DFT results

Crystal, Space group, Theory, Mean atomic volume [A^3/atom], expt.
MgNiIn₂, "Cmcm, #63", r²SCAN, 19.1, -
Sc6Sb3As2Te, C2/m, r²SCAN, 23.7, -
C8H9NO6, Pc, r2SCAN+rVV10, 8.9, "volume 10.14 Å³/atom (298 K, diffraction)"
IrO₂F, "Cc, #9", r²SCAN, 11.5, -
Bi₃SbAs₄, "Pm3̄m, #221", r2SCAN+rVV10, 25.9, -
Lu3TlN, Pm-3m, r²SCAN, 20.2, -
Sr11Ca4, P42/mnm, r²SCAN, 53.7, -
SrGe₂ (strontium digermanide), "R3̄m, #166", r²SCAN, 26.6, SrGe2 (P-3m1): volume 25.11 Å³/atom (diffraction)